Simulation summary

Compound; System; Functional; Average volume per atom [Å^3/atom]; expt.
rutile RuO2; +2.4% equibiaxial strain in (001); PBEsol; 10.6; unstrained RuO2 (P42/mnm): volume = 10.45 Å³/atom (diffraction)